Computed values

- calcium lead fluoride (CaPbF₆) (space group Fm3̄m), under 2 GPa pressure: GW (G₀W₀@r2SCAN) calculated electronic band gap 7.71 eV
- cesium magnesium beryllium chloride (CsMgBeCl₅) (space group P1): DFT-HSE06 G_H 4.52 GPa, Young's modulus (Voigt–Reuss–Hill average) 11.22 GPa, Γ-point frequency of the computational cell's topmost phonon branch 638.4 cm^-1, E_mix (ref. CsBe₂Cl₅ and CsMg₂Cl₅, both C2) -4.125 meV per atom, VRH Poisson's ratio 0.241, longitudinal acoustic velocity (polycrystalline average) 2.392 km s⁻¹
- Rb2NaAgTiS4 (space group C222): DFT (LDA) calculated lowest direct bandgap 1.624 eV
- LaBiO₂I₂ (space group P4mm): SevenNet-l3i5+D3(BJ) (machine-learned potential) G_H 17.20 GPa, Young's modulus (Voigt–Reuss–Hill average) 42.96 GPa, elastic stiffness coefficient c11 91.45 GPa, elastic stiffness coefficient c12 28.73 GPa, elastic stiffness coefficient c13 13.97 GPa, elastic stiffness coefficient c33 23.14 GPa
- Ag₃HF₂ (space group P3̄m1): DFT (LDA) formation energy -0.65 eV atom⁻¹
- ordered In₀.₅Ga₀.₂₅Al₀.₂₅Sb₀.₅P₀.₅ (space group P1): DFT-r2SCAN electron band mass 0.08 m0
- Fr6Se2IBr (space group P-6m2), +2% biaxial strain in the (0001) plane: DFT-r2SCAN (remark: doubtful: two programs disagree under PBEsol) c-axis lattice parameter 8.942 angstrom, out-of-plane strain normal to (0001) -1.338 %
- TiNb₃ intermetallic (space group Fm3̄m): PET-OMAD-S (machine-learned potential) bulk modulus B 133 GPa
- niobium molybdenum silicide (NbMoSi₂) (space group P3m1): DFT-r2SCAN formation energy -0.29 eV atom⁻¹
- B4P2AsSb (space group P-4m2), -3% uniaxial strain along [001]: GFN1-xTB (tight binding) volume per atom 13.1 Å^3/atom
- ordered Ga₀.₂Al₀.₈N (space group Immm): evGW0@r2SCAN calculated electronic band gap 4.99 eV
- Al₄RhNi intermetallic (space group I4/mmm), in the Mg₄RhNi lattice: DFT-PBEsol average DOS within approximately ±0.2 eV of the Fermi level 0.455 states/eV per atom, unscreened plasma energy averaged over polarisation directions 5.549 eV, in-plane Drude plasma frequency 6.180 eV, ω_p ∥ c 3.997 eV, directionally averaged resistivity–mean free path product 11.97 10⁻¹⁶ Ω m², basal-plane resistivity scaling figure of merit (ρ_0λ) 9.446 10⁻¹⁶ Ω m²
- SrZnAg intermetallic (space group P6̄m2), in the SrAuAg lattice: DFT-r2SCAN average nearest-neighbor distance 2.954 angstrom, avg. NN distance at the Zn site (3 neighbors) 2.735 angstrom
- TaAgCo₂ intermetallic (space group P4/mmm): DFT-HSE06 calculated electronic band gap 0.00 eV
- Ba₂N₂H (space group C2/c), +1% (001) biaxial strain: DFT-r2SCAN unit-cell parameter a 14.32 angstrom, unit-cell parameter b 4.293 angstrom, c-axis lattice parameter 7.041 angstrom, density 4.788 g/cm^3, average nearest-neighbor distance 2.124 angstrom, shortest N–X distance (X in the first shell) 1.280 angstrom
- zinc-blende InP, +1% (110) biaxial strain: DFT-r2SCAN (remark: without LO-TO splitting) highest Γ-point phonon frequency 292 cm^-1; vs measured: unstrained InP (zincblende, F-43m): highest zone-centre phonon = 308.2 cm⁻¹ (4.2 K, quoted from earlier work)
- TaNbN2 (space group P31m): DFT-r2SCAN (remark: doubtful) average DOS within approximately ±0.4 eV of the Fermi level 0.103 states/eV per atom
- Ba₂Sr₂Li₃AgAs₄ (space group Imm2): DFT-HSE06 (remark: doubtful: it includes the strain energy of another functional's geometry) E_mix (ref. Ba₄Li₃AgAs₄ and Sr₄Li₃AgAs₄, both Imm2) 7.919 meV per atom
- indium bismuth sulfide (In₂BiS) (space group R3̄m): DFT-PBEsol volume per atom 25.8 Å^3/atom
- lithium lutetium niobium oxide (LiLu₂NbO₆) (space group R3), in the LiSc₂NbO₆ lattice: DD-r2SCANH calculated lowest direct bandgap 6.528 eV
- VNb₂ intermetallic (space group Cmmm): DFT-PBEsol bulk modulus B 182 GPa
- GeSi₅ (space group P3m1), under 1.5 GPa pressure: DFT-r2SCAN (remark: doubtful: two programs disagree under PBEsol) lattice thermal conductivity parallel to c (300 K) 56.37 W/(m K)
- magnesium platinum oxide (Mg₂PtO₄) (space group Pbam): DFT-HSE06 calculated lowest direct bandgap 3.922 eV
- ordered HgSe₀.₆Te₀.₄ (space group R3m): DFT-HSE06 calculated electronic band gap 0.00 eV